Calculated properties

| Formula | Space group | Case | experiment | Theory | Remark | Result |
|---|---|---|---|---|---|---|
| ordered Ge₀.₇₅Si₀.₂₅ | R3m, rhombohedral | - | - | PBE | - | softest optical mode frequency at q = 0 (negative if unstable) 69.04 cm⁻¹ |
| BiFe₂LaO₆ | R3, rhombohedral | +1.6% (0001) biaxial strain | - | r²SCAN | - | highest spin moment of any atom 3.940 μ_B; strain-induced change in total energy 6.660 meV atom⁻¹; mean biaxial stress (tension positive) 5.284 GPa |
| BrMoTe | F-43m, cubic | - | - | vdW-DF | - | calculated min. direct gap 0.507 eV |
| FePb₂ | P4₂/mnm, tetragonal | - | - | r²SCAN | - | DOS within ~0.2 eV of EF 0.743 states/eV per atom; spin polarization around the Fermi energy -30.85 %; highest spin moment of any atom 2.315 μ_B |
| O₆SnSr₂Zr | P4/mmm, tetragonal | - | - | rigid-ion Morse (force field) | - | incompressibility 167 GPa |
| beta-antimony dioxide | C2/c, monoclinic | - | SbO2 (Pna21): band gap 3.26 eV (powder, UV-vis absorption at room temperature) | r²SCAN | - | calculated band gap Eg 2.68 eV |
| Ti4CN3 | R-3m | -4.5% biaxial strain in the (0001) plane | - | PBE | - | atomic volume 9.1 Å3/atom |
| N₃Sc₂Y | P-3m1, trigonal | - | - | r²SCAN | - | incompressibility 194 GPa |
| CuGaInO₄ | R3m, rhombohedral | uniaxially strained by +1% along [0001] | - | PBEsol | - | atomic volume 11.6 Å3/atom |
| Co₃IrRu₂Ta₂ | C2/m, monoclinic | - | - | MACE-MPA-0 (machine-learned potential) | - | atomic volume 13.7 Å3/atom |
| AuCu₂Sn | Amm2, orthorhombic | - | - | PET-OMat-S (machine-learned potential) | - | ΔEf -0.01 eV atom⁻¹ |
| ordered Mg₀.₅Hg₀.₅Se | R3m, rhombohedral | - | - | PBE | - | ρ 5.523 g/cm³; mean NN distance 2.630 Å; cell parameter a 4.349 Å; length of lattice vector c 21.08 Å; average Hg-site bond length (4 nearest neighbors) 2.697 Å |
| RuSi (ruthenium monosilicide) | P6₃/mmc, hexagonal | starting from the NiAs-type structure | - | SCAN | - | atomic volume 13.9 Å3/atom |
| AgK₅Se₃ | P-62m, hexagonal | -1.5% (0001) biaxial strain | - | PBEsol | doubtful | average ε∞ 4.343; orientationally averaged refractive index in the long-wavelength limit 2.084 |
| MoNb₂O₆ | P4₂/mnm, tetragonal | - | - | PET-OMat-S (machine-learned potential) | doubtful: it relaxed to a cell whose proportions differ from the given one's by over 8% | elastic tensor component C44 61.14 GPa; isotropic Poisson ratio (VRH) 0.342; speed of sound (longitudinal, polycrystalline) 7.043 km/s; shear sound speed (polycrystalline) 3.448 km/s; Debye temperature ΘD from the average sound velocity 497.1 K |
| β-trigermanium tetranitride | P6₃/m, hexagonal | - | a = 8.032, c = 3.078 Å (β); Ge3N4 (hexagonal): density 5.25 g/cm³ (powder, 298 K) | PBEsol | - | cell parameter a 8.094 Å; length of lattice vector c 3.098 Å; ρ 5.176 g/cm³; mean NN distance 1.846 Å; minimum nearest-neighbour distance for Ge 1.843 Å |
| Co₂RuTa | P4/mmm, tetragonal | shear strain of +4.5% between the [001] and [110] directions | - | PBE | - | mean NN distance 2.595 Å; minimum first-shell coordination distance d_min of Co 2.595 Å; distance from cobalt to the furthest atom in its first coordination sphere 2.679 Å |
| Rb3Lu2P3 | R-3m | - | - | PBEsol | - | atomic volume 39.7 Å3/atom |
| CHgRu₃ | Pm-3m, cubic | uniaxially strained by -3% along [110] | - | PBE | - | ρ 12.55 g/cm³; mean NN distance 2.197 Å; minimum first-shell coordination distance d_min of C 2.037 Å; distance from carbon to the furthest atom in its first coordination sphere 2.059 Å; average transverse strain 1.004 % |
| AgBa₂Sb | Fm-3m, cubic | shear strain of +1.12% between the [110] and [001] directions | - | revPBE+D3(BJ) | without LO-TO splitting | maximum zone-center phonon frequency (no LO-TO splitting) 107 cm⁻¹ |
| OSV | Pmn2₁, orthorhombic | - | - | PBEsol | - | ρ 4.177 g/cm³; mean NN distance 1.970 Å; cell parameter a 2.951 Å; unit cell dimension b 5.373 Å; length of lattice vector c 4.965 Å; average V-site bond length (6 nearest neighbors) 2.142 Å |
| ordered In₀.₇₅Al₀.₂₅P | Amm2, orthorhombic | uniaxially strained by -2% along [010] | - | PBE | - | directionally averaged hole effective mass (harmonic mean) 0.209 m_0; strain-induced change in total energy 2.971 meV atom⁻¹; uniaxial stress (tension positive) -1.910 GPa |
| NbRuSi | F-43m, cubic | - | - | MACE-MPA-0 (machine-learned potential) | - | speed of sound (longitudinal, polycrystalline) 7.171 km/s; shear sound speed (polycrystalline) 3.519 km/s; Debye temperature ΘD from the average sound velocity 451.1 K |
| AlCW₂ | P6₃/mmc, hexagonal | - | - | r²SCAN | - | ΔEf 0.01 eV atom⁻¹ |